Calculated properties

Task: estimate the GGA-PBE result for tetragonal W3MoO12 (P4) (-1% (001) biaxial strain) (remark: without LO-TO splitting).
Answer: highest phonon wavenumber at q = 0 (without LO–TO splitting) 1032 cm⁻¹

Q: What does PET-OMat-S (machine-learned potential) give for trigonal MgCd2Te3 (P3m1)?
A: The single-crystal elastic constant C44 is 10.80 GPa, the ν_H is 0.343, the aggregate compressional wave velocity V_P is 3.251 km s⁻¹, the transverse wave speed c_T in a polycrystalline solid is 1.590 km s⁻¹ and the elastic Debye temperature θ_D is 161.4 K.

Q: What does GGA-PBEsol give for cubic NdVO3 (Pm-3m)?
A: The DOS within ~0.2 eV of E_F is 1.519 states/eV per atom, the spin polarisation in the vicinity of the Fermi level is 73.94 % and the highest spin magnetic moment among all atomic sites is 3.169 μ_B.

Task: estimate the GGA-PBE result for NiFe (R-3m).
Answer: magnetic moment per atom 1.62 μB per atom
In the lab, Fe0.5Ni0.5 (alloy, Fm-3m) shows a saturation moment per atom of 1.65 μB (magnetisation).

Q: What does DFT-LDA give for trigonal W2SeTe3 (P3m1) (+2.4% (0001) biaxial strain)?
A: The atomic volume is 23.5 Å³/atom.

Q: What does SevenNet-0 (machine-learned potential) give for BaSr2Hf3O9 (P-3m1)?
A: The bulk modulus B_0 is 165 GPa.

Task: estimate the GLLB-SC result for cubic ZrPtGe (F-43m).
Answer: conduction-band effective mass 0.91 mₑ

Task: estimate the GW (G0W0@PBE) result for tetragonal ScNbO4 (P-4m2) (9 GPa).
Answer: calculated smallest valence-to-conduction band gap at the same k-point 3.412 eV
As measured, ScNbO4 (monoclinic wolframite-type, P2/c) at ambient pressure has a band gap of 4.8 eV (powder, UV-vis diffuse reflectance).